First-principles data

Calculations on As3 Ga2 In3 P2 (space group R3m) with hybrid DFT (HSE06) yield a theoretical smallest valence-to-conduction band gap at the same k-point of 0.653 eV.

In experiments on bulk SiC (cubic, F-43m), the smallest direct gap is 6.0 eV (300 K). With DFT (PBE), we obtain for the 4H-SiC(10-10) surface (space group P6₃mc) (H-terminated 10.7 Å slab) a theoretical smallest valence-to-conduction band gap at the same k-point of 2.642 eV.

Experiment gives bulk CdZnSe2 (alloy, F-43m) a band gap of 2.1 eV (experimental value quoted from Adachi's 2009 compilation). With DFT (LDA), we obtain for the (11-20) surface of CdZnSe2 (space group R3m) (4.2 Å film) a theoretical smallest valence-to-conduction band gap at the same k-point of 2.091 eV.

With HSE06@PBE, we obtain for the (11-20) surface of BaSrO2 (space group R-3m) (5.7 Å film) a theoretical smallest valence-to-conduction band gap at the same k-point of 2.284 eV.